Simulation summary

- IrSn8 (P-62m): PET-OMat-S (machine-learned potential) (remark: without LO-TO splitting) highest zone-center phonon 144 cm-1
- Sc3BiSeO5 (P21/m): MACE-MPA-0 (machine-learned potential) (remark: without LO-TO splitting) highest zone-center phonon 624 cm-1
- C4H12F4O2S2Sn2 (P-1): r2SCAN+D3(BJ) (remark: without LO-TO splitting) highest zone-center phonon 3170 cm-1
- PdPtTi2 (Pm): MACE-MPA-0 (machine-learned potential) (remark: doubtful; without LO-TO splitting) highest zone-center phonon 217 cm-1
- K2AlF6 (P-3m1): SevenNet-0 (machine-learned potential) (remark: without LO-TO splitting) highest zone-center phonon 494 cm-1
- Rh2Cu7 (P-31m): GGA-PBEsol (remark: without LO-TO splitting) highest zone-center phonon 249 cm-1
- Y2Ni5Si2 (P4/mmm): SevenNet-l3i5 (machine-learned potential) (remark: without LO-TO splitting) highest zone-center phonon 383 cm-1
- Li4Cu3 (I4/mmm): PET-OMat-S (machine-learned potential) (remark: without LO-TO splitting) highest zone-center phonon 370 cm-1
- Sc3Cu2Li (P4/mmm): HSE (remark: without LO-TO splitting) highest zone-center phonon 363 cm-1
- MnCu14Al (P4/mmm): GGA-PBEsol (remark: without LO-TO splitting) highest zone-center phonon 309 cm-1
- Fe4Ir2GaSn (P-4m2): PET-OMat-S (machine-learned potential) (remark: without LO-TO splitting) highest zone-center phonon 244 cm-1
- Ga2Al2B3N7 (Imm2): GGA-PBEsol (remark: without LO-TO splitting) highest zone-center phonon 1059 cm-1
- La2Sc3GaN6 (Pm): PET-OMAD-S (machine-learned potential) (remark: without LO-TO splitting) highest zone-center phonon 609 cm-1
- Ta3C (Cmcm): PET-OMat-S (machine-learned potential) (remark: without LO-TO splitting) highest zone-center phonon 473 cm-1
- W2Ta3Ni (Cm): MACE-MPA-0 (machine-learned potential) (remark: without LO-TO splitting) highest zone-center phonon 153 cm-1
- Co4RhNi (P-6m2): PET-OMat-S (machine-learned potential) (remark: without LO-TO splitting) highest zone-center phonon 288 cm-1
- ScAuCd (P4/mmm): GGA-PBEsol (remark: without LO-TO splitting) highest zone-center phonon 246 cm-1
- AuZn5Ga4 (R-3m): SevenNet-l3i5 (machine-learned potential) (remark: without LO-TO splitting) highest zone-center phonon 168 cm-1
- MoFeIrGe (F-43m): PET-OMat-S (machine-learned potential) (remark: not the ground state; without LO-TO splitting) highest zone-center phonon 204 cm-1
- yttrium borate (R-3c): SevenNet-l3i5 (machine-learned potential) (remark: without LO-TO splitting) highest zone-center phonon 1191 cm-1
- ZrNi3Ge2 (P63/mmc): PET-OMat-S (machine-learned potential) (remark: without LO-TO splitting) highest zone-center phonon 299 cm-1
- MgLi2SiS4 (I-42m): r²SCAN (remark: without LO-TO splitting) highest zone-center phonon 528 cm-1
- AlRhH6 (R-3m): PET-OMat-S (machine-learned potential) (remark: without LO-TO splitting) highest zone-center phonon 2031 cm-1
- C4H12I4N2 (P-1), at 1.5 GPa: r²SCAN (remark: without LO-TO splitting) highest zone-center phonon 3247 cm-1
- magnesium orthogermanate (I-42d): rigid-ion Morse (force field) (remark: without LO-TO splitting) highest zone-center phonon 873 cm-1 [experiment: Mg2GeO4 (Fd-3m): highest zone-centre phonon 777 cm⁻¹ (powder, Raman)]
- TaRuCo2 (P4/mmm), -1.2% axial strain in the [100] direction: r²SCAN (remark: without LO-TO splitting) highest zone-center phonon 246 cm-1
- CaPdPb4 (Cmcm): PET-OMat-S (machine-learned potential) (remark: without LO-TO splitting) highest zone-center phonon 132 cm-1
- YNiMn (Pmma): GGA-PBEsol (remark: without LO-TO splitting) highest zone-center phonon 329 cm-1
- TmMn2Sn2 (I4/mmm): HSE (remark: doubtful: it relaxed to a cell whose proportions differ from the given one's by over 8%; without LO-TO splitting) highest zone-center phonon 191 cm-1
- TiMoIr2Co4 (Amm2): SevenNet-0 (machine-learned potential) (remark: without LO-TO splitting) highest zone-center phonon 250 cm-1
- Y5ScPt3Pd3 (Imm2): MACE-MPA-0 (machine-learned potential) (remark: without LO-TO splitting) highest zone-center phonon 177 cm-1
- C2H6Cl2SO (P21), under 6 GPa: r2SCAN+D3(BJ) (remark: without LO-TO splitting) highest zone-center phonon 3242 cm-1